In the lab, Mo3Sb7 (Im-3m) shows a Debye temperature of 283 K (polycrystal, calorimetric, relaxation calorimetry).
Q: What does HSEsol give for Ir3Ge7-type molybdenum antimonide?
A: The T<sub>Debye</sub> is 315 K.

Measurements on PbTe (Fm-3m) find a Debye temperature of 125 K (cubic, single crystal).
Q: What does HSEsol give for rocksalt lead telluride in #225?
A: The T<sub>Debye</sub> is 191 K.

Measurements on ZrRh3 (Pm-3m) find a Debye temperature of 436 K (calorimetric).
Task: estimate the B3LYP result for L12 ZrRh3 in Pm-3m.
Answer: T<sub>Debye</sub> 436 K

Experiment gives AgGaS2 (I-42d) a Debye temperature of 255 K (T → 0 K).
Q: What does r²SCANh give for chalcopyrite silver thiogallate?
A: The T<sub>Debye</sub> is 254 K.

Measurements on YB6 (Pm-3m) find a Debye temperature of 706 K (CaB6-type cubic, single crystal, calorimetric, low-temperature specific heat).
Q: What does HSE06 give for cubic yttrium hexaboride (YB<sub>6</sub>) in #221?
A: The T<sub>Debye</sub> is 731 K.

Experimentally, Si (Fd-3m) has a Debye temperature of 647 K.
Task: estimate the HSEsol result for diamond cubic silicon in #227.
Answer: T<sub>Debye</sub> 656 K

When LaNiC2 (Amm2) is measured, the Debye temperature is 445 K (orthorhombic Amm2, calorimetric, low-temperature specific heat).
Task: estimate the HSE06 result for orthorhombic lanthanum nickel carbide (LaNiC<sub>2</sub>) in #38.
Answer: T<sub>Debye</sub> 498 K

Measurements on KF (Fm-3m) find a Debye temperature of 336 K (measured at about half the Debye temperature).
Q: What does HSE06 give for rocksalt potassium fluoride?
A: The T<sub>Debye</sub> is 330 K.